Ga2SeS (P63mc), (0001) in-plane biaxial strain of -1% | r²SCAN+D3(BJ) | V/N: 23 Å^3/atom
HgSbSe2 (P3m1) | PBE | density of states within about 0.2 eV of the Fermi energy: 0.626 states/eV per atom | ⟨v_F⟩: 2.602 10⁵ m/s
MnS (I-4m2), -2% biaxial strain in the (001) plane | PET-OMat-S (machine-learned potential) | V/N: 22 Å^3/atom [observed: unstrained MnS (F-43m): volume 21.95 Å³/atom (diffraction)]
VTiSi (F-43m) | LDA | density of states within about 0.2 eV of the Fermi energy: 1.238 states/eV per atom | ⟨v_F⟩: 2.809 10⁵ m/s | near-E_F spin polarization: -37.29 % | highest spin moment of any atom: 1.904 μB
Pt2NiCuAl5 (P3m1), -0.75% uniaxial strain along [0001] | PBEsol | density of states within about 0.2 eV of the Fermi energy: 0.511 states/eV per atom | uniaxial stress (tension positive): -0.269 GPa
FeTaO2Se2 (Cmmm) | LDA (remark: not the ground state) | net magnetic moment μ: 0.0 μB per atom
SnGeO4 (Cmmm), (001) in-plane biaxial strain of +1% | rigid-ion Morse (force field) | strain energy: 3.081 meV per atom | ⟨σ_∥⟩ (tension positive): 4.565 GPa
MnP-type nickel monosilicide (Pnma), at a pressure of 4 GPa | r2SCAN | maximum first-shell Si–neighbour separation r_max: 2.627 Å | ΔV/V: -2.127 %
CaTl2Sn (P4/mmm) | r2SCAN (remark: doubtful) | ⟨v_F⟩: 7.307 10⁵ m/s
WMoCuAl5 (P4/mmm), -3% biaxial strain in the (110) plane | SevenNet-l3i5 (machine-learned potential) | strain energy: 24.67 meV per atom | ⟨σ_∥⟩ (tension positive): -9.248 GPa
In2PAs (Pm), Pm order with 44% unlike pairs | GFN1-xTB (tight binding) | K_0: 60 GPa
lithium aluminum nitride (Li3AlN2) (I41/amd) | PBE | theoretical energy gap: 0.5 eV [observed: Li3AlN2 (Ia-3): band gap 4.4 eV (direct)]